Mg3Pt (P63cm): calculated and measured properties

### Formation energy
| source | value | notes |
|---|---|---|
| r2SCAN | -0.62 eV/atom | calculated |
| measured | -215.6 kJ/mol, or -0.5586 eV/atom | formation enthalpy, powder, 298 K, solution calorimetry |